[DFT-r2SCAN] YRh6P4 in P-6, #174, (10-11) surface plane: surface energy = 1.55 J/m2
[DFT-r2SCAN] NaGe2N3 in Cmc21, #36: calculated energy band gap = 3.08 eV
[DFT-PBEsol] Cr5SiB2 in I4/mcm, #140: enthalpy of formation = -0.43 eV/atom
[r2SCAN's bands fitted to HSE06's (with spin-orbit coupling)] Be4Te3Se in I-42m, #121, temperature: 900, bands: hse06, carriers: electrons, doping: 19: bandgap of the input band structure (HSE06 with SOC) = 2.46 eV
[TASK] Cd2Ge2AsP3 in C2: calculated energy band gap = 1.50 eV
[DFT-r2SCAN] Cr3AlB4 in Pmmm (remark: the magnetic order is undecided): maximum magnetic moment on an individual atom = 1.53 μ_B, magnetisation μ0M = 0.00 T, unsigned degree of spin polarisation at EF = 0.00 %, energy of the lowest non-ferromagnetic order relative to the ferromagnetic state = -1 meV per magnetic atom
[DFT-r2SCAN] ZrTa3C4 in I4/mmm, #139: shear modulus G = 220 GPa, E-modulus = 535 GPa
[DFT-r2SCAN] CrTi3Te6 in R-3, #148: enthalpy of formation = -0.76 eV/atom
[r2SCAN with independent particles and HSE06's gap] ScAl2CON in P3m1, #156: Abbe's number = 23.1, polarization anisotropy of the absorption onset = 0.11 eV, ε∞ (IPA) = 5.39, theoretical maximum solar cell efficiency for a film 500 nm thick = 0.1 %, α at λ = 589 nm = 0.00 per μm
[r2SCAN's bands fitted to HSE06's (with spin-orbit coupling)] Si2BP in I-42d, #122: bandgap of the input band structure (HSE06 with SOC) = 0.92 eV
[r2SCAN+rVV10, averaged at 300 K] YMoN3 in Pna21: avg. mh* = 2.26 m0
[DFT-r2SCAN] Ag2MoO4 in Fd-3m: enthalpy of formation = -1.32 eV/atom [measured: formation enthalpy = -838.2 kJ/mol, or -1.241 eV/atom (powder, 298.15 K, solution calorimetry)]
[Ziman's formula (on r2SCAN's electron-phonon coupling, with PBEsol's spin-orbit correction)] Zr4WN4 in I4/m, #87: (1/ρ)(dρ/dT) of the phonon-limited resistivity at 300 K in r2SCAN with any SOC correction = 0.413 % per K
[DD-RSH-CAM with spin-orbit coupling] pyrite-type GeN2: calculated difference between the lowest direct and fundamental band gaps (E_dir − Eg) in DD-RSH-CAM = 0.52 eV
[r2SCAN+rVV10] Ca2AsI in R-3m, #166: shear modulus G = 23 GPa, E-modulus = 57 GPa
[DFT-r2SCAN] Zn3BeS4 in R3m, #160: net magnetization = 0.00 μB per atom
[DD-RSH-CAM with spin-orbit coupling] AgZnInTe3 in I-42d, #122: calculated difference between the lowest direct and fundamental band gaps (E_dir − Eg) in DD-RSH-CAM = 0.00 eV
[r2SCAN+rVV10] Cu2FeI4 in I-42m: ρ = 5.37 g/cm^3, formation energy with respect to competing phases = 44 meV atom⁻¹, cohesion energy = 2.92 eV/atom
[Meep, on r2SCAN] NiZnSb in F-43m, #216: wire-grid PER at 365 nm = 23.2 dB, transmission of the wire grid at 365 nm = 66 %
[DFT-PBEsol] Zr4Co2N in Fd-3m, #227: net magnetization = 0.00 μB per atom
[DFT-r2SCAN] CoBe2 in I4/mmm: signed spin polarisation of the current (majority +, minority −) = 0.00 %, lowest Drude plasma frequency in any crystal direction = 5.20 eV, intraband plasma frequency maximised over crystal directions = 5.94 eV, resistivity–mean free path product = 9.7 10⁻¹⁶ Ω m², ρ × λ (best axis) = 8.9 10⁻¹⁶ Ω m², resistivity–mean free path product along the least favorable axis = 10.2 10⁻¹⁶ Ω m²
[DFT-r2SCAN] Cu2ZnSiTe3S in Cm, #8: a-axis lattice thermal conductivity at 300 K (r2SCAN, phonon BTE) = 6.05 W/(m K), r2SCAN lattice thermal conductivity κL in the b direction at 300 K from the phonon Boltzmann equation = 6.40 W/(m K), κL along c at 300 K (r2SCAN-BTE) = 5.91 W/(m K), Λ50 at 300 K (phonon BTE, r2SCAN) = 116.3 nm, mean κ_lat at 300 K with no phonon–isotope scattering (r2SCAN phonon BTE) = 6.14 W/(m K), proportion of heat-carrying phonon scattering due to four-phonon interactions in an r2SCAN BTE calculation at 300 K = 11.6 %
[r2SCAN+rVV10] Sb2Br9 in P-3m1, #164: enthalpy of formation = -0.36 eV/atom
[r2SCAN+rVV10] La4Bi2O in I4/mmm, #139: color coordinate difference a* − b* = -1.7